DFT results

Task: estimate the r2SCAN meta-GGA result for TaCo2B2 [C2/m].
Answer: D_calc 10.96 g/cc, E_compound − E_competing phases 107 meV atom⁻¹, E_coh 6.35 eV/atom and density of states at the Fermi level 0.37 per eV per atom

Q: What does r2SCAN meta-GGA give for Sn3Se4 [R-3m]?
A: The net magnetization is 0.00 μ_B/atom.

Task: estimate the r2SCAN meta-GGA result for CaNi4B [P6/mmm].
Answer: volume 12.2 Å³/atom
Measurements on it find a volume of 12.68 Å³/atom (diffraction).

Task: estimate the r2SCAN meta-GGA result for europium(II) metaborate [Pbcn].
Answer: shear modulus G 38 GPa and Young modulus 98 GPa

Task: estimate the revTPSS result for SrMg4Pd [Pmma].
Answer: D_calc 3.27 g/cc and density of states at the Fermi level 0.55 per eV per atom

Task: estimate the HSE06 hybrid DFT result for SrAgO2 [C2/m].
Answer: calculated band gap 1.54 eV

Task: estimate the r2SCAN meta-GGA result for Pb7Ti8SiO24 [Cm].
Answer: volume 13.2 Å³/atom

Q: What does an optimally tuned hybrid with spin-orbit coupling give for Zn2TeS [Cm]?
A: The calculated band gap is 2.52 eV.
Experimentally, ZnS0.5Te0.5 (alloy) has a band gap of 2.36 eV.

Q: What does r2SCAN meta-GGA give for Nb8FeRh23 [P4/mmm]?
A: The volume is 14.4 Å³/atom.

Q: What does r²SCAN+rVV10 give for Sc5Te [P4/mmm]?
A: The D_calc is 4.10 g/cc, the E_compound − E_competing phases is 85 meV atom⁻¹, the E_coh is 4.32 eV/atom and the density of states at the Fermi level is 0.91 per eV per atom.

Q: What does r²SCAN+rVV10 give for CuHg2GaSe4 [I-42m]?
A: The calculated band gap is 0.00 eV.

Q: What does revTPSS give for Fe2Zn5 [P4/mbm]?
A: The enthalpy of formation is 0.01 eV/atom.

Q: What does r2SCAN meta-GGA give for Ta3In [Fm-3m]?
A: The enthalpy of formation is 0.16 eV/atom.

Task: estimate the r2SCAN meta-GGA result for AuScS2 [R-3m].
Answer: bulk modulus 71 GPa

Task: estimate the r2SCAN meta-GGA result for cubic zirconium carbide(100).
Answer: r2SCAN molecular adsorption energy of NH3 -0.78 eV

Task: estimate the HSE06 hybrid DFT result for LuGa(BO3)2 [R-3].
Answer: calculated min. direct gap 7.03 eV, D_calc 6.07 g/cc and E_compound − E_competing phases 7 meV atom⁻¹

Q: What does r²SCAN+U give for MnTi2O6 [P42/mnm]?
A: The D_calc is 4.52 g/cc and the E_compound − E_competing phases is 17 meV atom⁻¹.

Task: estimate the HSE06 hybrid DFT result for arsenopyrite-type RuAsS.
Answer: HSE06 hole complexity factor 2.4, minimum effective mass of holes over all directions at the HSE06 level 0.49 m_0, largest principal hole effective mass (HSE06) 1.86 m_0, smallest HSE06-calculated vertical energy distance from the hole band to the next band near the VB edge 0.04 eV, assured hole Fermi surface complexity factor (HSE06) 2.3 and assured hole DOS mass mdh calculated with the HSE06 hybrid functional 1.17 m_0

Q: What does the RPA on formation and cohesion (on r²SCAN's orbitals) give for epsilon-Ag3Sn [Pmmn] (remark: from white Sn)?
A: The RPA formation energy is -0.04 eV/atom.
Experiment gives it a formation enthalpy of -16.8 kJ/mol (298 K).

Q: What does HSE06 hybrid DFT give for Ca3MoO6 [R-3]?
A: The calculated band gap is 4.03 eV.

Q: What does G₀W₀@r²SCAN (with r²SCAN's spin-orbit coupling added) give for CaBiO2Cl [P21/m] (gap: G0W0, wavelength: 589, thickness: 500)?
A: The calculated electronic band gap Eg with SOC included is 5.12 eV and the calculated Eg^dir − Eg (with SOC) is 0.32 eV.

Q: What does r²SCAN+U, scaled to measurement give for RbCd2Cl5 [Cmcm]?
A: The Eem(Mn²⁺) from r²SCAN+U is 1.83 eV.

Task: estimate the r²SCAN+rVV10 result for the (10-17) surface of NaInS2 [R-3m].
Answer: surface energy per unit area 0.56 J/m^2

Task: estimate the r²SCAN, for its lowest face result for YCu2Ge2 [I4/mmm].
Answer: surface energy 1.05 J/m^2 and WF 4.13 eV

Q: What does r²SCAN+rVV10 give for the (010) surface of Cs3GeSe3 [C2/c]?
A: The surface energy per unit area is 0.31 J/m^2.

Task: estimate the r²SCAN+rVV10 result for Tl4PbTe3 [I4cm] (no spin).
Answer: D_calc 9.03 g/cc and E_coh 2.90 eV/atom
When Tl4PbTe3 (tetragonal, I4/mcm) is measured, the density is 9.07 g/cm³ (experimental density).

Q: What does r²SCAN+rVV10 give for MgBeSn2As4(112) [I-42m] (remark: may be polar)?
A: The surface energy per unit area is 0.98 J/m^2.

Q: What does r2SCAN meta-GGA give for Fe at infinite dilution in Zr5C4 [R-3m]?
A: The enthalpy of dissolution per Fe atom is 1.55 eV, the solution enthalpy ΔH_sol of Fe at the solid solubility limit is 1.73 eV and the volume change per Fe solute atom is -6.3 Å^3.

Q: What does r²SCAN, against HSE06's band edges give for interstitial Zn in YBiO3 [R3c]?
A: The donor ionisation energy (EC − ED) is 1.57 eV and the trap depth of the deepest defect level, relative to the nearest band edge is 1.57 eV.

Task: estimate the r²SCAN+U result for orthorhombic dysprosium chromite.
Answer: enthalpy of formation -3.26 eV/atom

Task: estimate the r2SCAN meta-GGA result for Re3Fe13 [Amm2].
Answer: mean E_vac for a set of vacancies 2.10 eV

Q: What does DD-RSH-CAM with spin-orbit coupling give for SiAs4Se8 [F-43m]?
A: The calculated band gap is 0.96 eV.